DFT results

| crystal | symmetry | case | method | remark | result | experiment |
|---|---|---|---|---|---|---|
| tetragonal TiTa2Al | P4/mmm | - | AM05 | - | average volume per atom 17 Å³ per atom | - |
| tetragonal stannous sulfide | P42/mmc | - | SCAN | - | average volume per atom 26 Å³ per atom | SnS (Pnma): volume 24.31 Å³/atom (diffraction) |
| tetragonal NaAlSi | P4/nmm | under 4 GPa | PET-OMAD-S (machine-learned potential) | - | bulk modulus K 57 GPa | - |
| tetragonal GeSi5 | I-4m2 | - | HSE06@PBE | - | calculated energy band gap 1.1 eV | - |
| cubic hafnium(IV) carbide | Fm-3m | in the unit cell of TaC | DFT-PBEsol | - | ρ(300 K) 9 micro-ohm cm | unstrained HfC (Fm-3m): resistivity 40 μΩ cm (ceramic) |
| tetragonal KCdBi | P4/nmm | in the unit cell of KCdSb | mBJ | - | calculated energy band gap 0.3 eV | - |
| rock-salt titanium(IV) carbide | - | -1.2% (001) biaxial strain | MACE-MPA-0 (machine-learned potential) | - | average volume per atom 10 Å³ per atom | unstrained TiC (Fm-3m): volume 10.13 Å³/atom (diffraction) |
| zinc-blende boron monoarsenide | - | +1.5% (001) biaxial strain | hybrid DFT (HSE06) | - | calculated min. direct gap 3.894 eV | unstrained BAs (F-43m): smallest direct gap 4.12 eV (298 K, ellipsometry) |
| hexagonal Ta2VN3 | P-6m2 | in the unit cell of Ta2NbN3 | DFT (r2SCAN) | - | DOS within ~0.2 eV of EF 0.059 states/eV per atom | - |
| YPS4 | I-4 | - | PET-MAD-S 1.6 (machine-learned potential) | without LO-TO splitting | highest-frequency Γ mode without LO–TO splitting 554 cm⁻¹ | - |
| rock-salt tantalum(IV) carbide | - | -0.8% (001) biaxial strain | MACE-MPA-0 (machine-learned potential) | without LO-TO splitting | highest-frequency Γ mode without LO–TO splitting 478 cm⁻¹ | - |
| tetragonal Ga2AlAs3 | I-4m2 | - | DFT-PBEsol | - | average electron effective mass 0.05 m₀ | - |